cinnabar (mercuric sulfide) (P3_221) by DFT-LDA → electron effective mass 0.86 electron masses; vs measured: HgS (sphalerite, F-43m): electron mass 0.045 m_e
ZrNb5 (P2/m) by PET-OMat-S (machine-learned potential) → formation energy 0.0 eV per atom
Pb2BiTaO6 (Amm2) by DFT (PBEsol) → electron effective mass 0.52 electron masses
V4MoN5 (R-3m) by GFN1-xTB (tight binding) (remark: doubtful: it relaxed to a cell whose proportions differ from the given one's by over 8%) → elastic constant C44 59.28 GPa, Poisson's ratio (Hill average) 0.412
ordered Cd0.5Zn0.5S0.75Se0.25 (P3m1) by DFT (PBE) (remark: doubtful) → static dielectric constant 10
Ga5Al3N8 (Cm), +2.4% biaxial strain in the (001) plane by DFT (PBE) → volume 12 Å³ per atom
Ru4Ir (P-3m1), uniaxial strain ∥ [0001]: -1.5% by CHGNet 0.3.0 (machine-learned potential) → energy relative to the unstrained cell 2.364 meV/atom, uniaxial stress, positive in tension -3.534 GPa
CaMgF4 (Cmc21), at 16 GPa by DFT (PBE) → longest distance from Mg to its first shell of neighbours 1.956 Å, change in volume -15.77 %
ordered SrHf0.5Ti0.5O3 (I4/m), uniaxial strain ∥ [110]: +1% by MACE-MPA-0 (machine-learned potential) → energy relative to the unstrained cell 0.959 meV/atom, uniaxial stress, positive in tension 2.325 GPa
LaCu3Pt2 (P6/mmm), uniaxial strain ∥ [1-100]: -1.6% by DFT (r2SCAN) → volume 17 Å³ per atom
GdCoAgB2 (I-4m2) by PET-OMat-S (machine-learned potential) → shear modulus (Hill average) 65.39 GPa, Young's modulus (Hill average) 170.5 GPa, elastic constant C11 188.5 GPa, elastic constant C12 135.1 GPa, elastic constant C13 100.8 GPa, elastic constant C33 253.5 GPa
ZrSSe, sheet, -0.8% biaxial strain in its plane by vdW-DF-C09 → electron effective mass 0.37 electron masses
monoclinic indium monoselenide by rSCAN → electron effective mass 0.21 electron masses; vs measured: InSe (phase not stated): electron mass 0.143 m_e
molybdenum disilicide (Fm-3m) by revPBE → volume 17 Å³ per atom; vs measured: MoSi2 (I4/mmm): volume 13.42 Å³/atom (diffraction)
ordered Si0.125Ge0.875 (P3m1) by DFT (PBEsol) → formation energy 0.0 eV per atom
h-TiAl2, uniaxial strain ∥ [100]: -2.4% by PW91 → density of states within about 0.2 eV of the Fermi level 0.425 states/eV per atom
CdI2-type magnesium iodide by PET-OMAD-S+D3(BJ) (machine-learned potential) (remark: without LO-TO splitting) → highest zone-center phonon 269 cm⁻¹
RuCoNi (Cm) by DFT (PBEsol) → density of states within about 0.2 eV of the Fermi level 1.300 states/eV per atom, spin polarisation near the Fermi level -13.27 %, largest spin moment on one atom 1.380 μB
Ti2NbVO8 (C2/m), under an applied pressure of 6 GPa by DFT (PBE) → volume 11 Å³ per atom
PdAu7 (Cmmm), uniaxial strain ∥ [100]: -3% by PET-OMAD-S (machine-learned potential) → energy relative to the unstrained cell 4.607 meV/atom, uniaxial stress, positive in tension -3.267 GPa
ordered Ge1.5Si1.5N4 (Pm), +1.6% (010) biaxial strain, out-of-plane dimension fixed by PET-MAD-S 1.6 (machine-learned potential) → energy relative to the unstrained cell 9.375 meV/atom, mean in-plane stress, positive in tension 8.017 GPa
SrVO2Se (P4/mmm) by PET-OMat-S (machine-learned potential) → lowest optical phonon at the zone centre (negative if imaginary) -317.3 cm⁻¹
Ruddlesden–Popper Li2La2Ti3O10 by PET-OMat-S (machine-learned potential) → volume 12 Å³ per atom
ordered Cd0.25Hg0.75Br2 (P-42m), (001) biaxial strain, ε = +2% by PBE+D3(BJ) → lattice constant a 6.030 Å, lattice constant c 11.02 Å, density 5.610 g/cm³, mean distance to the nearest neighbour 2.657 Å, shortest distance from Br to its first shell of neighbours 2.638 Å, longest distance from Br to its first shell of neighbours 2.674 Å
ordered Ga0.5Al0.5P0.5Sb0.5 (R3m), (0001) biaxial strain, ε = +2% by MACE-MPA-0 (machine-learned potential) → volume 26 Å³ per atom
ordered AlSe0.875S0.125 (Cm), in the unit cell of Ga8Se7S by PBE+D3(BJ) → mean distance to the nearest neighbour 2.435 Å, mean distance from the Al site to its 4 nearest neighbours 2.471 Å
Hf4Al2CN (P-3m1), (0001) biaxial strain, ε = -0.8% by DFT (PBE) → volume 16 Å³ per atom
VNbC2 (P4/mmm) by DFT-LDA → volume 10 Å³ per atom
AlBN2 (P-4m2), (001) biaxial strain, ε = -2.4% by DFT (r2SCAN) (remark: doubtful) → electron effective mass 0.49 electron masses
ordered Ga0.5Al0.5P (Cm), (001) biaxial strain, ε = +0.8% by DFT (PBE) → volume 21 Å³ per atom
γ-trilithium phosphate by DFT-LDA → electron effective mass 0.63 electron masses
CsMn2P2 (I4/mmm) by PET-OMat-S (machine-learned potential) → volume 22 Å³ per atom; vs measured: volume 23.87 Å³/atom (diffraction)